We ran BEEF-vdW on Sn2Sb2Te5 [Cm] and found that its computed Eg is 0.0 eV.
We ran PET-OMAD-S (machine-learned potential) on Al2Ag2STeSe2 [C2] (+1% biaxial strain in the (001) plane) and found that its ΔE vs. the undeformed cell is 1.026 meV/atom and its average of the two in-plane principal stresses (tension taken as positive) is 0.680 GPa.
When InGaAlP3 [Cm] is calculated with GFN1-xTB (tight binding), the lowest zone-center optical phonon frequency (negative if imaginary) is 68.61 cm⁻¹.
When ordered Al0.25Ga0.75N [Pmm2] is calculated with BEEF-vdW, the V/N is 12 Å3/atom.
When RhRbCs2F6 [R-3] is calculated with PET-MAD-S 1.6 (machine-learned potential) (remark: doubtful), the heat of formation is -2.7 eV atom⁻¹.
When TiHf2S3Se3 [P3m1] is calculated with PBEsol+DMFT, the largest screened d-shell local moment in the paramagnetic phase is 0.000 μ_B and the maximum instantaneous local moment of a d shell is 1.436 μ_B.
When α-Pd3Nb (+3.6% shear strain between [110] and [001]) is calculated with optB86b-vdW, the electronic DOS in a window of about ±0.2 eV centered on the Fermi energy is 0.486 states/eV per atom, the mean Fermi velocity ⟨vF⟩ is 4.487 10⁵ m/s, the ΔE vs. the undeformed cell is 7.167 meV/atom and the shear stress τ is 4.192 GPa.
We ran BLYP on TiTaGe2 [Pmmm] and found that its electronic DOS in a window of about ±0.2 eV centered on the Fermi energy is 0.583 states/eV per atom and its mean Fermi velocity ⟨vF⟩ is 4.855 10⁵ m/s.
When orthorhombic BaSi2 (+1.6% biaxial strain in the (010) plane, other dimensions held) is calculated with HSE06 hybrid DFT, the computed Eg is 1.5 eV. Experiment gives unstrained BaSi2 (Pnma) a band gap of 1.3 eV.
We ran GGA-PBEsol on InCuLa4 [P4/mmm] and found that its heat of formation is -0.2 eV atom⁻¹.
When Cs6B2AsP3 [P1] is calculated with DFT-LDA, the me* is 0.58 mₑ.
We ran r2SCAN meta-GGA on Mg4Hg2Te3S3 [P1] and found that its heat of formation is -0.9 eV atom⁻¹.
When CdCsP [P-6m2] is calculated with PET-OMAD-S (machine-learned potential) (remark: without LO-TO splitting), the maximum zone-center phonon frequency (no LO-TO splitting) is 267 cm⁻¹.
We ran HSE06 hybrid DFT on Cu2GeS2Te [Imm2] (+1% uniaxial strain along [010]) and found that its computed minimum direct band gap is 1.264 eV, its ΔE vs. the undeformed cell is 0.631 meV/atom and its applied uniaxial stress (σ > 0 for tension) is 0.945 GPa.
We ran r2SCAN meta-GGA on Ga3In2Sc2N7 [R3m] and found that its heat of formation is -0.6 eV atom⁻¹.
When AlMo2TaB8 [P6/mmm] is calculated with PET-OMAD-S (machine-learned potential), the G_VRH is 148.6 GPa, the Young's modulus (Voigt–Reuss–Hill average) is 367.3 GPa, the single-crystal elastic constant C11 is 536.5 GPa, the single-crystal elastic constant C12 is 48.50 GPa, the single-crystal elastic constant C13 is 123.5 GPa and the single-crystal elastic constant C33 is 425.1 GPa.
We ran HSE12s on Ga3AlAsSb3 [P3m1] and found that its computed Eg is 0.0 eV.
We ran rSCAN on PtAu3 [P-6m2] and found that its electronic DOS in a window of about ±0.2 eV centered on the Fermi energy is 0.365 states/eV per atom and its mean Fermi velocity ⟨vF⟩ is 9.507 10⁵ m/s.
When Mg2GeO4 [Cmc21] is calculated with HSE06+BSE, the BSE refractive index at 589 nm is 1.939. In the lab, Mg2GeO4 (spinel, Fd-3m) shows a refractive index of 1.768 (at 589 nm).
When Zn2WTi3 [P4/mmm] is calculated with GGA-PBEsol, the ab-plane electron-phonon resistivity at room temperature is 28.27 μΩ cm, the phonon resistivity ρph parallel to c at room temperature is 82.42 μΩ cm, the λep is 0.400 and the 300 K electron mean free path is 3.817 nm.
When Sn3Co6NbZr2 [Immm] is calculated with HSE06 hybrid DFT, the net spin moment is 0.6 Bohr magnetons per atom.
When ZrClBr2 [Ama2] is calculated with rev-vdW-DF2, the electronic DOS in a window of about ±0.4 eV centered on the Fermi energy is 0.718 states/eV per atom.
We ran PET-OMAD-S+D3(BJ) (machine-learned potential) on BiAs3S6 [Pmc2_1] and found that its heat of formation is -0.3 eV atom⁻¹.
We ran MACE-MPA-0 (machine-learned potential) on SrBaB2O5 [P1] and found that its heat of formation is -2.9 eV atom⁻¹.
When GaNi2Ta2 [Cmmm] is calculated with DFT-LDA (remark: doubtful: it includes the strain energy of another functional's geometry), the heat of formation is -0.3 eV atom⁻¹.
When Zn2AsBr [I-42d] is calculated with SevenNet-0 (machine-learned potential), the V/N is 27 Å3/atom.
We ran GGA-PBEsol on CuAuCa4 [I422] (remark: without LO-TO splitting) and found that its maximum zone-center phonon frequency (no LO-TO splitting) is 194 cm⁻¹.
We ran SCAN+rVV10 on ScSi2NbO8 [I-4] and found that its hole conductivity effective mass (directional harmonic mean) is 1.501 mₑ.
When GaN (+6.75% shear strain between [11-20] and [1-100]) is calculated with GGA-PBEsol (remark: without LO-TO splitting), the maximum zone-center phonon frequency (no LO-TO splitting) is 677 cm⁻¹. Experimentally, unstrained GaN (P63mc) has a highest zone-centre phonon of 692 cm⁻¹ (300 K, inelastic x-ray scattering).
When Be4RbAs3 [P4/mmm] is calculated with DFT-LDA (remark: doubtful: it includes the strain energy of another functional's geometry), the heat of formation is -0.3 eV atom⁻¹.
When BaCu2SiS4 [I-42m] is calculated with GGA-PBEsol, the hole conductivity effective mass (directional harmonic mean) is 0.787 mₑ, the G_VRH is 19.31 GPa, the Young's modulus (Voigt–Reuss–Hill average) is 52.92 GPa, the single-crystal elastic constant C11 is 101.4 GPa and the single-crystal elastic constant C12 is 79.85 GPa.
When SnAs2O6F2 [P-3m1] is calculated with HSE06+D3, the V/N is 15 Å3/atom.